Calculated properties

TiAgRbF6 (space group P312, No. 149) was studied in r2SCAN+D3(BJ)-ATM, where its lowest optical phonon at the zone centre (negative if imaginary) equals -31.02 cm⁻¹, its mean electronic relative permittivity equals 2.205, its long-wavelength refractive index (mean over directions) equals 1.485 and its birefringence (extraordinary less ordinary index) equals -0.097.
Within r2SCAN+D3(BJ), CdI2-type SiS2 (space group P-3m1) (+0.5% uniaxial strain along [11-20]) (remark: without LO-TO splitting) is found to have a top optical phonon of 577 cm⁻¹. In the lab, unstrained SiS2 (bulk chain structure of edge-sharing tetrahedra, Ibam) shows a highest zone-centre phonon of 630 cm⁻¹ (Raman).
Within LDA, Ni2Y2Te (space group P-6m2, No. 187) is found to have an energy of formation of -0.82 eV per atom.
Within r2SCAN+D3(BJ), Pd3Rb2Se4 (space group Fmmm, No. 69) is found to have a hole mass (harmonic mean over directions) of 0.951 m_e.
TlKSeS (space group Ima2, No. 46) (uniaxial [010] strain of +2.25%, laterally clamped) was studied in r2SCAN, where its computed smallest direct gap equals 1.640 eV.
Within PBEsol, RuNaO3 (space group P21/m, No. 11) is found to have a density of states within about 0.2 eV of the Fermi level of 0.586 states/eV per atom, a spin polarisation near the Fermi level of 46.20 %, a shear modulus (Hill average) of 32.19 GPa, a Young's modulus (Hill average) of 84.09 GPa, a largest spin moment on one atom of 0.435 μB and a Poisson's ratio (Hill average) of 0.306.
PdAuCuZn (space group Pmmm) was studied in PBEsol, where its resistivity at 300 K equals 4.9 μΩ cm.
TiSiO4 (space group Cmmm) (+1.5% shear strain between [010] and [001]) was studied in DD-RSH-CAM, where its computed band gap equals 3.69 eV.